Simulation summary

formula  space group  case  functional  result  experiment
monoclinic C10H10F6IN2P  C2/m  (100) biaxial strain, ε = -1%  r²SCAN+D4  volume 11.7 Å³ per atom  unstrained C10H10F6IN2P (C2/m): volume = 12.43 Å³/atom (170 K, diffraction)
triclinic ZnAg2Br2I2  P1  -  GFN1-xTB (tight binding)  shear modulus (Hill average) 6.22 GPa; Young's modulus (Hill average) 16.18 GPa; Poisson's ratio (Hill average) 0.301; longitudinal speed of sound in a polycrystal 2.115 km/s; transverse speed of sound in a polycrystal 1.129 km/s  -